Computed values

zinc-blende CdSe in F-43m, (110) surface, 10.8 Å film / PBEsol / theoretical energy band gap 1.21 eV [measured: bulk CdSe (zincblende, F-43m): band gap = 1.7 eV (300 K)]
Bi2Se2Te in R3m, no. 160 / r2SCAN+rVV10 / theoretical energy band gap 0.64 eV [measured: Bi2Se2Te (alloy, R-3m): band gap = 0.25 eV (ARPES at 10-80 K)]